DFT results

We ran rev-vdW-DF2 on MoO6Te [P21/m, no. 11] and found that its theoretical density is 5.326 g/cm3, its average nearest-neighbor distance is 1.837 Å, its cell parameter a is 3.822 Å, its unit cell dimension b is 3.810 Å, its unit-cell parameter c is 13.69 Å and its lattice parameter β (conventional cell) is 90.92 degrees.
When CsCl-type MgRh is calculated with PET-MAD-S 1.6 (machine-learned potential), the E_form is -0.48 eV/atom.
When wurtz-stannite Cu2MgS4Si is calculated with PBE, the cell parameter a is 7.599 Å, the unit cell dimension b is 6.459 Å, the unit-cell parameter c is 6.214 Å, the theoretical density is 3.351 g/cm3 and the average nearest-neighbor distance is 2.233 Å. In experiments on it, a = 7.563, b = 6.448, c = 6.179 Å (single crystal, single-crystal X-ray diffraction, on the paper's own axes) and the density is 3.392 g/cm³ (orthorhombic, from X-ray cell).
When Sn2GeSi [Pmm2] (+1% biaxial strain in the (001) plane, other dimensions held) is calculated with PBE, the theoretical energy band gap is 0.00 eV.
We ran PBE on Li3N [P6/mmm, no. 191] (-1% biaxial strain in the (0001) plane) and found that its energy difference ΔE with respect to the unstrained lattice is 1.081 meV per atom and its mean in-plane stress σ∥ (positive = tensile) is -1.607 GPa.
We ran rev-vdW-DF2 on ordered ZrSi1.5Ge0.5C2 [R3m, no. 160] and found that its theoretical density is 4.660 g/cm3, its average nearest-neighbor distance is 2.013 Å, its cell parameter a is 3.182 Å, its unit-cell parameter c is 47.24 Å and its mean first-shell distance at the Zr site is 2.157 Å.
When AlCl2CrO2 [Pmm2, no. 25] (+1.5% uniaxial strain along [010]) is calculated with rev-vdW-DF2, the maximum site-projected spin moment is 2.812 μB, the energy difference ΔE with respect to the unstrained lattice is 2.094 meV per atom and the uniaxial stress (+ tensile, − compressive) is 3.019 GPa.
When wurtzite CdSe is calculated with PBE (remark: without LO-TO splitting), the ω_max(Γ) is 174 1/cm.